Computed values

formula  symmetry  case  method  remark  result  expt.
Sr10N4SeS3  P1  -  r2SCAN+D3(BJ)  -  cell volume per atom 25.1 Å3/atom  -
BaCaZn2Sn2  Imm2  external pressure of 1 GPa  PBEsol  -  DOS within ~0.4 eV of EF 0.316 states/eV per atom  -
Li3NpS4  Pmmm  -  HISS  -  DOS within ~0.4 eV of EF 0.146 states/eV per atom; spin polarization P close to the Fermi level 99.95 %; largest local magnetic moment (spin contribution) 2.728 Bohr magnetons  -
BaNi3Si  P4/nmm  -  LDA  -  calculated VBM–CBM gap 0.00 eV  -
Ca2SnO4  Pnma  -  MACE-MPA-0 (machine-learned potential)  -  cell volume per atom 16.0 Å3/atom  Ca2SnO4 (Pbam): volume = 13.02 Å³/atom (diffraction)
Ba3Ga2Ge2  Immm  -  OFR2  doubtful: it includes the strain energy of another functional's geometry  formation energy from the elements -0.64 eV per atom  -
SrGa6  P4/mmm  -  MS2  doubtful: it includes the strain energy of another functional's geometry  formation energy from the elements -0.27 eV per atom  -
Pd4Cu3Ge  I4/mmm  -  r2SCAN-L  doubtful: it includes the strain energy of another functional's geometry  formation energy from the elements -0.24 eV per atom  -
S  C2/c  -  TM  doubtful  electron effective mass m* 0.54 mₑ  -
LaCuCdAs2  P3m1  -  PET-OMAD-S (machine-learned potential)  -  formation energy from the elements -0.66 eV per atom  -
TiMo2S2Se4  P3m1  -1% uniaxial strain parallel to [1-100]  HSE06+D3(BJ)  -  calculated VBM–CBM gap 0.00 eV  -
In3Ga4Sb4As3  R3m  -  SevenNet-l3i5 (machine-learned potential)  -  C44 15.38 GPa; Poisson's ratio (Voigt–Reuss–Hill average) 0.307; Vickers hardness (empirical model) 2.579 GPa; longitudinal wave velocity of the polycrystalline aggregate 3.406 km/s; isotropic aggregate VS 1.796 km/s; Debye temperature derived from elastic moduli 192.6 K  -
Y3Zn2In3  P-62m  -  r2SCAN  -  DOS within ~0.2 eV of EF 0.525 states/eV per atom  -
RbSbTe2  R3m  -  vdW-DF2  -  electron effective mass m* 0.14 mₑ  -
Mg5HgS4Se2  P3m1  -4.5% (11-20) biaxial strain  B1WC  -  calculated VBM–CBM gap 2.09 eV  -
YTaGe  I4/mmm  -  PBEsol  -  cell volume per atom 20.4 Å3/atom  -
Ce3Co2Zn2  C2/m  -  PBEsol  -  crystal density 8.194 g/cm³; average nearest-neighbor distance 2.524 Å; a 11.12 Å; unit cell dimension b 3.408 Å; c-axis length 7.445 Å; conventional unit-cell parameter β 106.0 deg  -
NpB6  P4/mmm  -  PET-OMat-S (machine-learned potential)  -  formation energy from the elements -0.27 eV per atom  -
Cu2ZnSnS4  Ama2  -  PET-OMat-S (machine-learned potential)  -  cell volume per atom 20.5 Å3/atom  Cu2ZnSnS4 (I-4): volume = 20.02 Å³/atom (293 K, diffraction)
La4Zn4InSn3  Pm  -  PBEsol  -  cell volume per atom 24.5 Å3/atom  -
LaGa  Pm-3m  -  PBEsol  -  cell volume per atom 25.5 Å3/atom  -
TaNbGe  P-62m  -  PBEsol+DMFT  -  largest paramagnetic-state d-shell local moment at long times 0.194 Bohr magnetons; max. d-shell μ_inst 1.730 Bohr magnetons; quasiparticle mass renormalisation 1.096  -
ZnSnSe3  R-3  -  r2SCAN  -  formation energy from the elements -0.50 eV per atom  -
Hf2B3  Cmcm  -  LDA  -  DOS within ~0.2 eV of EF 0.331 states/eV per atom  -
PtPdAuGa  P4mm  -  HSE06  -  formation energy from the elements -0.54 eV per atom  -
Cd2Zn3S4Te  R3m  in the unit cell of Mg2Zn3S4Te  M08-SO  -  calculated VBM–CBM gap 2.18 eV  -
Ta3SnGe5  C2  -  PBEsol  -  formation energy from the elements -0.23 eV per atom  -
ZrSn2S6  R-3  -  r2SCAN+D3(BJ)  -  electron effective mass m* 0.52 mₑ  -
TiCo5  F-43m  -  PET-OMat-S (machine-learned potential)  -  GH 71.22 GPa; E_Hill 187.2 GPa; C11 244.2 GPa; C12 129.3 GPa; C44 82.23 GPa; Poisson's ratio (Voigt–Reuss–Hill average) 0.314  -
Ti3Ru4Ni2Al3  P-3m1  P-3m1 order with 33% unlike pairs  WC  -  net spin moment 0.00 μ_B/atom  -
TiZr3S6Se2  R-3m  -  r2SCAN  -  crystal density 3.950 g/cm³; average nearest-neighbor distance 2.523 Å; a 7.501 Å; c-axis length 17.39 Å; ⟨dNN⟩ (Zr site, 6-fold coordination) 2.606 Å  -
Al2PAs  R3m  -  HSE06  -  cell volume per atom 21.6 Å3/atom  -